According to r2SCAN+U, NiAl$_2$O$_4$ [#8] has a K/G of 2.02, a v$_l$ of 9.05 km s⁻¹, a transverse speed of sound of 4.94 km s⁻¹, an average sound speed v$_{avg}$ of 5.51 km s⁻¹, a Θ$_D$ of 780 K and a minimal lattice thermal conductivity (k$_{min}$) of 2.4 W/(m·K).
According to r²SCAN, MgCoRuSn [#216] (remark: metallic, and in good metals electrons carry most of the heat) has a K/G of 1.63, a v$_l$ of 5.43 km s⁻¹, a transverse speed of sound of 3.15 km s⁻¹, an average sound speed v$_{avg}$ of 3.50 km s⁻¹, a Θ$_D$ of 422 K and a minimal lattice thermal conductivity (k$_{min}$) of 1.1 W/(m·K).
At the r2SCAN+U level, CsTiP$_2$O$_7$ [#14] shows a K/G of 1.55, a v$_l$ of 5.48 km s⁻¹, a transverse speed of sound of 3.23 km s⁻¹, an average sound speed v$_{avg}$ of 3.58 km s⁻¹, a Θ$_D$ of 434 K and a minimal lattice thermal conductivity (k$_{min}$) of 1.1 W/(m·K).
At the r²SCAN level, SrYNi$_2$P$_2$ [#194] (remark: metallic, and in good metals electrons carry most of the heat) shows a K/G of 1.89, a v$_l$ of 5.75 km s⁻¹, a transverse speed of sound of 3.21 km s⁻¹, an average sound speed v$_{avg}$ of 3.57 km s⁻¹, a Θ$_D$ of 403 K and a minimal lattice thermal conductivity (k$_{min}$) of 0.97 W/(m·K).
At the r²SCAN level, Y$_2$Ir$_4$CuSi$_3$ [#115] (remark: metallic, and in good metals electrons carry most of the heat) shows a K/G of 3.49, a v$_l$ of 4.88 km s⁻¹, a transverse speed of sound of 2.22 km s⁻¹, an average sound speed v$_{avg}$ of 2.50 km s⁻¹, a Θ$_D$ of 292 K and a minimal lattice thermal conductivity (k$_{min}$) of 0.80 W/(m·K).
At the r2SCAN+rVV10 level, C$_{10}$H$_2$F$_4$ [#14] shows a K/G of 2.78, a v$_l$ of 3.38 km s⁻¹, a transverse speed of sound of 1.67 km s⁻¹, an average sound speed v$_{avg}$ of 1.87 km s⁻¹, a Θ$_D$ of 246 K and a minimal lattice thermal conductivity (k$_{min}$) of 0.73 W/(m·K).
According to r²SCAN, MgZrPtCu [F-43m] (remark: metallic, and in good metals electrons carry most of the heat) has a K/G of 3.04, a v$_l$ of 4.59 km s⁻¹, a transverse speed of sound of 2.19 km s⁻¹, an average sound speed v$_{avg}$ of 2.47 km s⁻¹, a Θ$_D$ of 287 K and a minimal lattice thermal conductivity (k$_{min}$) of 0.76 W/(m·K).
According to r²SCAN, Yb$_3$Pd$_2$Ga$_9$ [#71] (remark: metallic, and in good metals electrons carry most of the heat) has a K/G of 1.58, a v$_l$ of 4.24 km s⁻¹, a transverse speed of sound of 2.48 km s⁻¹, an average sound speed v$_{avg}$ of 2.75 km s⁻¹, a Θ$_D$ of 313 K and a minimal lattice thermal conductivity (k$_{min}$) of 0.75 W/(m·K).
At the r²SCAN level, cubic HfO$_2$ shows a K/G of 2.20, a v$_l$ of 6.35 km s⁻¹, a transverse speed of sound of 3.38 km s⁻¹, an average sound speed v$_{avg}$ of 3.77 km s⁻¹, a Θ$_D$ of 508 K and a minimal lattice thermal conductivity (k$_{min}$) of 1.5 W/(m·K). When HfO2 (P21/c) is measured, the Debye temperature is 484 K (polycrystal, from elastic constants, from sonic-resonance elastic moduli).
According to r2SCAN+rVV10, C₁₂H₉EuN₂O₈ [Cc] has a K/G of 2.37, a v$_l$ of 4.03 km s⁻¹, a transverse speed of sound of 2.09 km s⁻¹, an average sound speed v$_{avg}$ of 2.34 km s⁻¹, a Θ$_D$ of 321 K and a minimal lattice thermal conductivity (k$_{min}$) of 0.97 W/(m·K).
According to r²SCAN, Cs$_2$Ba$_2$(CO$_3$)$_3$ [#199] has a K/G of 2.68, a v$_l$ of 3.78 km s⁻¹, a transverse speed of sound of 1.89 km s⁻¹, an average sound speed v$_{avg}$ of 2.12 km s⁻¹, a Θ$_D$ of 243 K and a minimal lattice thermal conductivity (k$_{min}$) of 0.63 W/(m·K).
According to r²SCAN, HoTaO$_4$ [#13] has a K/G of 2.08, a v$_l$ of 5.36 km s⁻¹, a transverse speed of sound of 2.90 km s⁻¹, an average sound speed v$_{avg}$ of 3.23 km s⁻¹, a Θ$_D$ of 420 K and a minimal lattice thermal conductivity (k$_{min}$) of 1.2 W/(m·K).
At the r²SCAN level, EuCu2Sn2 [C2/m] (remark: metallic, and in good metals electrons carry most of the heat) shows a K/G of 1.99, a v$_l$ of 3.82 km s⁻¹, a transverse speed of sound of 2.10 km s⁻¹, an average sound speed v$_{avg}$ of 2.34 km s⁻¹, a Θ$_D$ of 250 K and a minimal lattice thermal conductivity (k$_{min}$) of 0.58 W/(m·K).
At the r²SCAN level, MgTiPtGa [#216] (remark: metallic, and in good metals electrons carry most of the heat) shows a K/G of 4.07, a v$_l$ of 4.47 km s⁻¹, a transverse speed of sound of 1.92 km s⁻¹, an average sound speed v$_{avg}$ of 2.17 km s⁻¹, a Θ$_D$ of 257 K and a minimal lattice thermal conductivity (k$_{min}$) of 0.73 W/(m·K).
According to r²SCAN, Ca$_2$PdSi [#11] (remark: metallic, and in good metals electrons carry most of the heat) has a K/G of 2.49, a v$_l$ of 4.58 km s⁻¹, a transverse speed of sound of 2.34 km s⁻¹, an average sound speed v$_{avg}$ of 2.63 km s⁻¹, a Θ$_D$ of 268 K and a minimal lattice thermal conductivity (k$_{min}$) of 0.61 W/(m·K).
According to r²SCAN, CaRhF$_6$ [#149] has a K/G of 2.80, a v$_l$ of 4.30 km s⁻¹, a transverse speed of sound of 2.11 km s⁻¹, an average sound speed v$_{avg}$ of 2.37 km s⁻¹, a Θ$_D$ of 291 K and a minimal lattice thermal conductivity (k$_{min}$) of 0.80 W/(m·K).
At the r²SCAN level, SrIrGa$_4$ [#51] (remark: metallic, and in good metals electrons carry most of the heat) shows a K/G of 1.82, a v$_l$ of 3.97 km s⁻¹, a transverse speed of sound of 2.24 km s⁻¹, an average sound speed v$_{avg}$ of 2.49 km s⁻¹, a Θ$_D$ of 275 K and a minimal lattice thermal conductivity (k$_{min}$) of 0.65 W/(m·K).
According to r²SCAN, BaNiGe [P213] (remark: metallic, and in good metals electrons carry most of the heat) has a K/G of 2.24, a v$_l$ of 3.99 km s⁻¹, a transverse speed of sound of 2.11 km s⁻¹, an average sound speed v$_{avg}$ of 2.36 km s⁻¹, a Θ$_D$ of 245 K and a minimal lattice thermal conductivity (k$_{min}$) of 0.56 W/(m·K).
According to r²SCAN, YCuZnIn [#216] (remark: metallic, and in good metals electrons carry most of the heat) has a K/G of 2.05, a v$_l$ of 4.36 km s⁻¹, a transverse speed of sound of 2.37 km s⁻¹, an average sound speed v$_{avg}$ of 2.65 km s⁻¹, a Θ$_D$ of 297 K and a minimal lattice thermal conductivity (k$_{min}$) of 0.72 W/(m·K).
At the r²SCAN level, MgSO$_3$ [#148] shows a K/G of 1.98, a v$_l$ of 6.70 km s⁻¹, a transverse speed of sound of 3.68 km s⁻¹, an average sound speed v$_{avg}$ of 4.10 km s⁻¹, a Θ$_D$ of 537 K and a minimal lattice thermal conductivity (k$_{min}$) of 1.5 W/(m·K).
According to r2SCAN+rVV10, LiAg$_2$NbSe$_4$ [#111] has a K/G of 2.28, a v$_l$ of 2.53 km s⁻¹, a transverse speed of sound of 1.33 km s⁻¹, an average sound speed v$_{avg}$ of 1.49 km s⁻¹, a Θ$_D$ of 145 K and a minimal lattice thermal conductivity (k$_{min}$) of 0.31 W/(m·K).
According to r2SCAN+rVV10, Ag₂ZnSnTeS₃ [Cm] has a K/G of 3.60, a v$_l$ of 3.87 km s⁻¹, a transverse speed of sound of 1.74 km s⁻¹, an average sound speed v$_{avg}$ of 1.97 km s⁻¹, a Θ$_D$ of 202 K and a minimal lattice thermal conductivity (k$_{min}$) of 0.49 W/(m·K).
At the r²SCAN level, tetragonal LaOF shows a K/G of 2.21, a v$_l$ of 5.55 km s⁻¹, a transverse speed of sound of 2.95 km s⁻¹, an average sound speed v$_{avg}$ of 3.30 km s⁻¹, a Θ$_D$ of 388 K and a minimal lattice thermal conductivity (k$_{min}$) of 1.0 W/(m·K).
According to r2SCAN+rVV10, LaAs$_2$ [#14] has a K/G of 1.63, a v$_l$ of 4.41 km s⁻¹, a transverse speed of sound of 2.56 km s⁻¹, an average sound speed v$_{avg}$ of 2.84 km s⁻¹, a Θ$_D$ of 289 K and a minimal lattice thermal conductivity (k$_{min}$) of 0.62 W/(m·K).